{"formula": "Ni2BaAs2", "sg": "C2/m", "case": "+2% equibiaxial strain in (001)", "xc": "DFT (PBE)", "volume [Å³ per atom]": 21.0}
{"formula": "TaAlO4", "sg": "I41md", "experimental value": "TaAlO4 (C2/m): volume 11.73 Å³/atom (diffraction)", "xc": "MACE-MPA-0 (machine-learned potential)", "volume [Å³ per atom]": 10.6}
{"formula": "Ge3Si", "sg": "R3m", "xc": "GFN1-xTB (tight binding)", "volume [Å³ per atom]": 23.7}
{"formula": "In2RuLi", "sg": "Fm-3m", "experimental value": "volume 16.69 Å³/atom (diffraction)", "xc": "DFT-LDA", "volume [Å³ per atom]": 16.0}
{"formula": "ZrPtS4", "sg": "C2/m", "case": "-0.75% biaxial strain in the (100) plane", "xc": "PBE+D3(BJ)", "volume [Å³ per atom]": 19.9}
{"formula": "Zr2HfN3", "sg": "C2/m", "xc": "MACE-MPA-0 (machine-learned potential)", "volume [Å³ per atom]": 12.0}
{"formula": "HfGeO4", "sg": "Pmmn", "experimental value": "HfGeO4 (I41/a): volume 10.34 Å³/atom (diffraction)", "xc": "DFT (PBE)", "volume [Å³ per atom]": 12.3}
{"formula": "SnGe", "sg": "P3m1", "xc": "GFN1-xTB (tight binding)", "volume [Å³ per atom]": 28.4}
{"formula": "Ti3Nb3Al2C4", "sg": "P3m1", "case": "+0.5% biaxial strain in the (0001) plane", "xc": "DFT (PBEsol)", "volume [Å³ per atom]": 12.8}
{"formula": "FeSi", "sg": "P6/mmm", "xc": "DFT (PBE)", "volume [Å³ per atom]": 13.0}
{"formula": "TiPt6Si2", "sg": "P-6", "case": "-2% equibiaxial strain in (0001)", "xc": "DFT (PBE)", "volume [Å³ per atom]": 15.2}
{"formula": "defect chalcopyrite Ga2ZnSe4", "case": "+3% equibiaxial strain in (001)", "xc": "PET-OMat-S+D3(BJ) (machine-learned potential)", "volume [Å³ per atom]": 24.5}
{"formula": "AlGa3N4", "sg": "Pm", "case": "Pm atomic arrangement with 33% mixed pairs", "xc": "DFT (PBEsol)", "volume [Å³ per atom]": 11.1}
{"formula": "Ga2V3C", "sg": "P4132", "xc": "DFT (PBE)", "volume [Å³ per atom]": 12.3}
{"formula": "ReCrBa2O6", "sg": "Fm-3m", "xc": "SevenNet-l3i5 (machine-learned potential)", "volume [Å³ per atom]": 13.4}
{"formula": "Ge3As4", "sg": "I-43d", "case": "+1.6% biaxial strain in the (001) plane", "xc": "r2SCAN meta-GGA", "volume [Å³ per atom]": 23.4}
{"formula": "Cd2Mg2Se3Te", "sg": "Cm", "case": "+2.4% equibiaxial strain in (001)", "xc": "LAK", "volume [Å³ per atom]": 30.7}
{"formula": "YAlN2", "sg": "P3m1", "xc": "DFT (PBE)", "volume [Å³ per atom]": 14.5}
{"formula": "Mg3ZnO4", "sg": "C2/m", "xc": "vdW-DF-C09", "volume [Å³ per atom]": 9.6}
{"formula": "Sn7Si3", "sg": "Imm2", "case": "-1% biaxial strain in the (001) plane", "xc": "PET-OMAD-S (machine-learned potential)", "volume [Å³ per atom]": 23.7}
{"formula": "Sc8O8STe3", "sg": "P4/mmm", "xc": "DFT (PBEsol)", "volume [Å³ per atom]": 15.3}
{"formula": "Zn4HgS3Se2", "sg": "R3m", "xc": "MACE-MPA-0 (machine-learned potential)", "volume [Å³ per atom]": 22.8}
{"formula": "Sr2ZrTiO6", "sg": "P4/mcc", "xc": "MACE-MPA-0 (machine-learned potential)", "volume [Å³ per atom]": 13.3}
{"formula": "RuNi", "sg": "P3m1", "xc": "DFT (PBE)", "volume [Å³ per atom]": 12.5}
{"formula": "Hg7S4Se3", "sg": "R3m", "xc": "Stillinger-Weber (force field)", "volume [Å³ per atom]": 26.3}
{"formula": "Sn2HfTiO6", "sg": "Amm2", "xc": "DFT (PBEsol)", "volume [Å³ per atom]": 13.3}
{"formula": "CoFeSi2", "sg": "P21", "xc": "DFT (PBEsol)", "volume [Å³ per atom]": 10.7}
{"formula": "MgSrSe2", "sg": "R-3m", "case": "-2.25% equibiaxial strain in (0001)", "xc": "DFT (PBEsol)", "volume [Å³ per atom]": 24.1}
{"formula": "Nb2TaRb3O9", "sg": "Cm", "xc": "DFT (PBEsol)", "volume [Å³ per atom]": 13.3}
{"formula": "TiO2", "sg": "P3121", "experimental value": "TiO2 (P42/mnm): volume 10.41 Å³/atom (diffraction)", "xc": "DFT (PBEsol)", "volume [Å³ per atom]": 19.7}
{"formula": "Mn3LiCsO6", "sg": "C2", "xc": "DFT (PBEsol)", "volume [Å³ per atom]": 12.8}
{"formula": "HgPBr", "sg": "Cm", "case": "+1.5% equibiaxial strain in (001)", "xc": "DFT-LDA", "volume [Å³ per atom]": 26.0}